DFT results

PbSO3 in P21/m, (010) surface, 10.6 Å film by HSE06@PBE → calculated band gap 4.23 eV
CdI2-type MgI$_2$, two-dimensional (2D) nanosheet, 1-layer by LDA+SOC → electron affinity 3.08 eV
rhombohedral In$_2$CO in R3m, rhombohedral, (11$\bar{2}$0) slab, film 7.4 angstroms in thickness by SevenNet-l3i5 (machine-learned potential) → surface energy 0.98 J/m2
monoclinic ScYSi$_2$O$_7$ in C2, monoclinic, neutral native Si interstitial ($\mathrm{Si_{i}}$), 33 atoms per supercell by DFT (r2SCAN) → largest shift of a host atom 1.268 Å
alpha-V$_2$O$_5$, (010) slab, film 17.5 angstroms in thickness by PW91 → calculated smallest direct gap 1.520 eV; vs measured: bulk V2O5 (Pmmn): smallest direct gap = 2.3 eV (powder, diffuse reflectance)
triclinic W$_5$Ge$_4$Si$_6$ in P1, triclinic, neutral Ge vacancy ($\mathrm{V_{Ge}}$) (site 2 of 4), 30 atoms per supercell by DFT-PBE → density of states within about 0.4 eV of the Fermi level 0.318 states/eV per atom
orthorhombic Al$_6$Co$_2$RhCu$_3$ in Cmmm, orthorhombic by vdW-DF2 → volume 13.5 Å³/atom
hexagonal Sn$_2$InAu in P$\bar{6}$m2, hexagonal, Au-site Zn ($\mathrm{Zn_{Au}}$), 25% Zn doping by DFT (r2SCAN) → lattice constant a 4.470 Å, lattice constant c 11.93 Å, mean distance from the doped site to its 8 nearest neighbours 2.863 Å, change in volume per atom -0.732 %
tetragonal TaSiAs in P4/nmm, tetragonal, Ta-site Nb ($\mathrm{Nb_{Ta}}$), site fraction 1/8 by DFT-PBEsol → density of states within about 0.4 eV of the Fermi level 0.241 states/eV per atom
monoclinic AuAg$_3$As$_4$O$_{12}$ in C2, monoclinic by HSE06@PBE → calculated band gap 2.68 eV
monoclinic Mg$_2$Ge$_2$AsP$_3$ in C2, monoclinic by DFT-PBE → hole mass (harmonic mean over directions) 0.237 m_e, energy of mixing from MgGeP2 and MgGeAs2 in the I-42d structure 2.550 meV/atom
rhombohedral double perovskite TaBiBa$_2$O$_6$ by DFT-PBEsol → lattice constant a 6.074 Å, lattice constant c 14.60 Å